IrRh₅Se₈ [#3] by r²SCAN -> atomic volume 18.6 Å3/atom
Ga₂B₂O₅ [#15] by HSE -> atomic volume 13.7 Å3/atom
In31MoSe40S8 [P1] by r²SCAN+rVV10 -> atomic volume 25.1 Å3/atom
Hf₂CsO₃N [#44] by r²SCAN -> atomic volume 16.1 Å3/atom
vanadium dioxide [#61] by r²SCAN -> atomic volume 10.3 Å3/atom [experiment: VO2 (P21/c): volume 9.84 Å³/atom (diffraction)]
CoY₂La [#62] by r²SCAN -> atomic volume 27.4 Å3/atom
MgMoN2 [P63/mmc] by r²SCAN -> atomic volume 9.8 Å3/atom [experiment: volume 9.68 Å³/atom (298 K, diffraction)]
Nb₃C₂Se₂ [#186] by r²SCAN+rVV10 -> atomic volume 15.4 Å3/atom
ruthenium diboride [#59] by r²SCAN -> atomic volume 9.0 Å3/atom [experiment: volume 8.97 Å³/atom (diffraction)]
cubic BaCl2 [Fm-3m] by r²SCAN+rVV10 -> atomic volume 32.3 Å3/atom [experiment: volume 32.95 Å³/atom (diffraction)]
Al₉Ga₇SiAs₁₅ [#160] by r²SCAN -> atomic volume 22.8 Å3/atom
Ti₃Cu₂O₇ [#2] by r²SCAN+U -> atomic volume 12.3 Å3/atom
Rb5AgP2 [R-3m] by r²SCAN -> atomic volume 34.2 Å3/atom
Ag₄SCl₂ [#227] by r²SCAN+rVV10 -> atomic volume 23.1 Å3/atom
double perovskite OsYBa₂O₆ by r²SCAN -> atomic volume 14.7 Å3/atom
BaPt4Cu [P-6m2] by r²SCAN -> atomic volume 18.8 Å3/atom
MoTiN₂ [#25] by OFR2 -> atomic volume 9.7 Å3/atom
Sc5AsS6 [P1] by r²SCANh -> atomic volume 21.3 Å3/atom
Al₃SbO₇ [#2] by r²SCAN -> atomic volume 9.6 Å3/atom
KSiIO₆ [#149] by r²SCAN+rVV10 -> atomic volume 13.7 Å3/atom
vanadium pentoxide [#11] by r²SCAN+rVV10 -> atomic volume 12.2 Å3/atom [experiment: V2O5 (Pmmn): volume 12.65 Å³/atom (diffraction)]
ScBe₄Te₆ [#164] by r²SCAN -> atomic volume 24.8 Å3/atom
Sn₄PtIr₃ [#31] by DFT-LDA -> atomic volume 19.0 Å3/atom
Co3BeSi2 [P212121] by r²SCAN -> atomic volume 10.1 Å3/atom
AlW₆Ge [#51] by r²SCAN -> atomic volume 15.5 Å3/atom
In₂TlNaSe₄ [#166] by r²SCAN+rVV10 -> atomic volume 25.1 Å3/atom
SrY2Se4 [Pnma] by r²SCAN+rVV10 -> atomic volume 27.5 Å3/atom
HgMn6O13 [P-1] by r²SCAN+U -> atomic volume 12.3 Å3/atom
Pt₂NiMo₃ [#11] by r²SCAN -> atomic volume 14.4 Å3/atom
GaTi₃CsSb₄ [#191] by r²SCAN+rVV10 -> atomic volume 28.3 Å3/atom
Al₂GeSiAs₂O₁₂ [#35] by r²SCAN -> atomic volume 8.8 Å3/atom
FePt2Zn [I4/mmm] by r²SCAN -> atomic volume 14.1 Å3/atom